## trigonal ZnBAsO5 (space group P3121)
HSE12s results
calculated band gap: 4.23 eV

## tetragonal Co2Pd2Ni (space group I4mm)
DFT-PBEsol results
stiffness matrix element C11: 373.7 GPa
stiffness matrix element C12: 109.5 GPa
stiffness matrix element C13: 180.3 GPa
stiffness matrix element C33: 285.3 GPa
stiffness matrix element C44: 119.8 GPa
Poisson's ratio from the Hill-averaged bulk and shear moduli: 0.318

## Ni3Pb4 (space group C2/m), on the lattice of Ni3Sn4
N12 results
density of states N(E) averaged over approximately E_F ± 0.2 eV: 0.429 states/eV per atom

## hexagonal Li2NbVS4 (space group P-6m2)
SevenNet-0 (machine-learned potential) results
Voigt–Reuss–Hill shear modulus: 31.63 GPa
Hill-averaged Young's modulus: 82.26 GPa
stiffness matrix element C11: 134.3 GPa
stiffness matrix element C12: 65.28 GPa
stiffness matrix element C13: 30.07 GPa
stiffness matrix element C33: 109.8 GPa

## tetragonal Ru5Ni4 (space group I4/mmm)
SevenNet-l3i5 (machine-learned potential) results
lowest zone-center optical phonon frequency (negative if imaginary): 100.7 cm^-1

## hexagonal ScNi3Ga2 (space group P63/mmc), -3% axial strain along [0001] at fixed cross-section
DFT-HSE06 results
density of states N(E) averaged over approximately E_F ± 0.4 eV: 0.326 states/eV per atom
elastic strain energy: 8.004 meV atom⁻¹
axial stress under uniaxial loading (tensile positive): -6.858 GPa

## monoclinic HfTa2TiO8 (space group P2/m), 7.5 GPa
DFT-PBEsol results
remark: doubtful
volume per atom: 11.3 A^3/atom

## orthorhombic V5Si (space group Cmmm), biaxial ε_∥ = +1%, (001) plane
DFT-r2SCAN results
density of states N(E) averaged over approximately E_F ± 0.2 eV: 0.818 states/eV per atom
elastic strain energy: 1.966 meV atom⁻¹
avg. in-plane stress (+ = tension): 2.733 GPa

## rhombohedral MgInAsSe (space group R3m)
DFT-PBEsol results
lowest zone-center optical phonon frequency (negative if imaginary): 45.29 cm^-1

## tetragonal ditantalum boride (space group I4/mcm), biaxial ε_∥ = +1.5%, (001) plane
PET-OMAD-S (machine-learned potential) results
volume per atom: 13.6 A^3/atom
measured: unstrained Ta2B (I4/mcm): volume = 13.56 Å³/atom (diffraction)

## orthorhombic MgHgZn2Te4 (space group Aem2)
DFT-PBEsol results
enthalpy of formation: -0.42 eV per atom

## trigonal Hf2SnS2Se4 (space group P3m1), 3 GPa
r2SCANh results
calculated min. direct gap: 2.094 eV

## monoclinic BaAg2SnSSe3 (space group Cm)
DFT-PBEsol results
density of states N(E) averaged over approximately E_F ± 0.2 eV: 0.028 states/eV per atom

## FrHgCu2S2 (space group C2/m)
DFT-HSE06 results
density of states N(E) averaged over approximately E_F ± 0.2 eV: 0.337 states/eV per atom

## tetragonal In7AsSb6 (space group I-4m2)
DFT-HSE06 results
enthalpy of formation: -0.24 eV per atom

## MnS (space group P63mc)
DFT-PBEsol results
remark: not the ground state
density of states N(E) averaged over approximately E_F ± 0.2 eV: 0.477 states/eV per atom
avg. Fermi velocity v_F: 1.772 10⁵ m/s
DOS spin polarization near E_F: -48.90 %
largest local spin magnetic moment μ_spin: 4.280 μ_B
measured: ordered moment = 5 μB (wurtzite, for Mn)

## tetragonal Sc3CoPt2 (space group P4/mmm)
r2SCAN+SOC results
net spin moment: 0.15 μ_B/atom

## tetragonal Hf2V2SiGe (space group I4mm)
PBEsol+DMFT results
largest persistent d-electron local moment in the paramagnet: 0.211 μ_B
largest unscreened (instantaneous) d-shell local moment: 1.852 μ_B
mass enhancement factor: 1.201

## tetragonal Fe5Pt4Mn (space group P4/mmm)
DFT-r2SCAN results
compression modulus: 188 GPa

## tetragonal Co4Al3Si (space group P4/mmm), 5 GPa
DFT-HSE06 results
density of states N(E) averaged over approximately E_F ± 0.2 eV: 0.134 states/eV per atom
DOS spin polarization near E_F: 28.87 %
largest local spin magnetic moment μ_spin: 0.973 μ_B

## monoclinic Sr2AgAl (space group P21/m)
DFT-PBEsol results
lowest zone-center optical phonon frequency (negative if imaginary): 56.05 cm^-1

## orthorhombic MnSn6 (space group Cmcm), 2 GPa
PBEsol+DMFT results
largest persistent d-electron local moment in the paramagnet: 3.392 μ_B
largest unscreened (instantaneous) d-shell local moment: 3.569 μ_B

## orthorhombic In2AlGaP2As2 (space group Ima2)
B3LYP results
calculated band gap: 1.68 eV

## trigonal PtZrSnSe6 (space group P-31c)
rev-vdW-DF2 results
volume per atom: 24.8 A^3/atom

## tetragonal AgNbWO6 (space group P-421m)
GW (G₀W₀@r2SCAN) results
strong-absorption onset (α = 10 μm⁻¹): 4.454 eV
reflectance (589 nm): 15.61 %
refractive index at 589 nm: 2.306
extinction coefficient at 589 nm: 0.000
refractive index at 193 nm: 2.240
extinction coefficient at 193 nm: 1.241

## orthorhombic TiTaCo5Pt (space group Pmm2)
DFT-PBEsol results
enthalpy of formation: -0.40 eV per atom

## trigonal Mn3Fe2Pt (space group P3m1)
DFT-HSE06 results
remark: not the ground state
calculated band gap: 0.00 eV

## monoclinic HfWO4 (space group C2/m)
DFT-PBEsol results
enthalpy of formation: -2.61 eV per atom

## C6H8N2O2 (space group P21/c), -1% biaxial strain in the (010) plane
PET-OMAD-S+D3(BJ) (machine-learned potential) results
elastic strain energy: 0.200 meV atom⁻¹
avg. in-plane stress (+ = tension): -0.377 GPa

## tetragonal Au4Zn5 (space group I4/mmm)
MS1 results
density of states N(E) averaged over approximately E_F ± 0.2 eV: 0.220 states/eV per atom

## cubic Co7In (space group Fm-3m), 7.5 GPa
DFT-PBEsol results
lattice parameter a: 7.079 Å
density: 9.876 g/cm^3
avg. NN distance r_NN: 2.503 Å
shortest In nearest-neighbour distance: 2.503 Å
longest In bond length in the first coordination shell: 2.503 Å
change in cell volume: -3.442 %

## rock-salt tantalum monocarbide, biaxial ε_∥ = -1.6%, (001) plane
DFT-r2SCAN results
lowest zone-center optical phonon frequency (negative if imaginary): 513.2 cm^-1